Computed values

According to PBEsol on HSE06 bands with spin–orbit coupling, SnSi₂ (tin silicide) (I-4m2) (under biaxial strain of -2% in the (001) plane) has a μh (300 K, directional average) of 5712 cm²/Vs and a mean μp within the strained plane at T = 300 K of 5713 cm²/Vs.

At the vdW-DF-cx level, mercury(II) cyanamide (HgCN₂) (P2₁/c) (under biaxial strain of +3% in the (010) plane) shows a calculated minimum vertical band gap of 2.307 eV.

According to PET-OMat-S (machine-learned potential), Ga₄AlAs₅ (gallium aluminum arsenide) (Imm2) has a mean atomic volume of 24 Å³ per atom.

At the r2SCAN level, MgCd₂Be₂Te₅ (magnesium cadmium beryllium telluride) (I-4m2) (shear strain of +1.12% between the [001] and [110] directions) shows a calculated bandgap energy of 2.1 eV.

At the PBEsol level, 2H-ScCuO2 (P63/mmc) (-1% uniaxial strain along [0001]) shows a mean atomic volume of 13 Å³ per atom. As measured, unstrained ScCuO2 (P63/mmc) has a volume of 12.79 Å³/atom (300 K, diffraction).

At the DD-RSH-CAM level, GaInS₂Se (Cm) (under biaxial strain of +2.25% in the (001) plane) shows a calculated minimum vertical band gap of 1.925 eV.

According to LDA, ZrMoCo4 (F-43m) has a density of states within about 0.2 eV of the Fermi energy of 1.687 states/eV per atom.

At the vdW-DF-cx level, the Ba-Zn-Al-Sn compound BaZn₂AlSn (I4mm) shows a mean atomic volume of 24 Å³ per atom.

At the mBJ level, Sn3ZnO4 (Amm2) (-3% biaxial strain in the (001) plane, other dimensions held) shows a calculated minimum vertical band gap of 2.527 eV.

According to MS1, MgPdTe (magnesium palladium telluride) (F-43m) has a mean atomic volume of 21 Å³ per atom.

According to PBEsol, rhombohedral KNbO3 (R3m) (-0.5% biaxial strain in the (10-10) plane) has a lowest zone-center optical phonon frequency (negative if imaginary) of 169.7 cm⁻¹, a mean phonon thermal conductivity κph at a temperature of 300 K of 8.658 W/(m K), a 300 K lattice thermal conductivity (LTC) transverse to the c axis of 8.190 W/(m K), a κL along the c axis at 300 K of 9.593 W/(m K) and an average lattice thermal conductivity of the isotopically pure crystal at 300 K of 8.705 W/(m K). In experiments on unstrained KNbO3 (orthorhombic, Amm2), the thermal conductivity is 4 W/(m K).

According to r2SCAN, the Cs-K-Be-Bi compound Cs₂K₂BeBi₂ (R-3m) has a directional harmonic mean hole mass ⟨1/mh*⟩⁻¹ of 1.322 m0.

At the MS2 level, VZn2 (P6/mmm) (remark: not the ground state; doubtful) shows a calculated bandgap energy of 0.0 eV.

At the PBEsol level, AuSn (P21/m) shows an electron-phonon coupling parameter of 0.670 and an electron MFP at 300 K of 7.910 nm.

According to SCAN, MoTiSiGe3 (C2) (remark: doubtful: it includes the strain energy of another functional's geometry) has a formation energy from the elements of -0.3 eV/atom.

According to r2SCAN, Mg₂Sr₃BaSb₃As (Cm) has a formation energy from the elements of -1.2 eV/atom.

According to MACE-MPA-0 (machine-learned potential), the Ba-Ag compound Ba₂Ag (I4/mmm) has a lowest zone-center optical phonon frequency (negative if imaginary) of 45.28 cm⁻¹.

According to vdW-DF-C09, Ca₃SeC₃ (Cmmm) (uniaxially strained by +1.5% along [010]) has a strain energy per atom of 2.343 meV/atom and a uniaxial stress (tension positive) of 2.442 GPa.

According to HSE06, KPSSe₂ (Immm) has a mean atomic volume of 31 Å³ per atom.

According to LAK, MgLaNi₂Ge₂ (magnesium lanthanum nickel germanide) (P-3m1) has a density of states within about 0.2 eV of the Fermi energy of 0.614 states/eV per atom.

According to PBEsol, CaPtSiGe2 (I4mm) (+1.2% biaxial strain in the (110) plane) (remark: without LO-TO splitting) has a maximum zone-center phonon frequency (no LO-TO splitting) of 375 cm⁻¹.

According to PET-MAD-S 1.6 (machine-learned potential), potassium tantalate (KTaO₃) (Pm-3m) (under biaxial strain of +1.5% in the (110) plane) has a strain energy per atom of 6.407 meV/atom and a ⟨σ∥⟩ (tension positive) of 5.274 GPa.

At the PET-MAD-S 1.6 (machine-learned potential) level, LiAgCl2 (P-4m2) (remark: without LO-TO splitting) shows a maximum zone-center phonon frequency (no LO-TO splitting) of 347 cm⁻¹.

According to SOGGA11, Cu₂ZrAs₂ (copper zirconium arsenide) (P-3m1) has a lowest zone-center optical phonon frequency (negative if imaginary) of 89.09 cm⁻¹.

According to HSE06+D3(BJ), 4H-SnS2 (P63mc) (at 1.5 GPa) has a calculated bandgap energy of 2.0 eV. In the lab, SnS2 (4-layer polytype, P63mc) at ambient pressure shows a band gap of 2.22 eV (optical absorption).

At the HSE06 level, the Hf-Pd-Cu-In compound HfPdCuIn (F-43m) (under biaxial strain of +1.5% in the (110) plane) shows a mean atomic volume of 17 Å³ per atom.

At the OFR2 level, CaPtH4 (Immm) shows a directional harmonic mean hole mass ⟨1/mh*⟩⁻¹ of 0.508 m0.

According to BEEF-vdW, B11 AgTi (P4/nmm) (remark: without LO-TO splitting) has a maximum zone-center phonon frequency (no LO-TO splitting) of 293 cm⁻¹.

According to PBEsol, NaLi2AgI4 (I-42m) has an incompressibility of 17 GPa.

According to HSE06, PbCdPAs (I2₁2₁2₁) (using the CdSnPAs cell parameters) has a calculated bandgap energy of 0.0 eV.

According to PBEsol, the Ta-Rh compound TaRh (P4/mmm) (remark: without LO-TO splitting) has a maximum zone-center phonon frequency (no LO-TO splitting) of 201 cm⁻¹.

At the PBEsol level, Cs₂SrCdCl₆ (cesium strontium cadmium chloride) (Fm-3m) (under biaxial strain of +1.6% in the (110) plane) shows a strain energy per atom of 2.059 meV/atom and a ⟨σ∥⟩ (tension positive) of 0.632 GPa.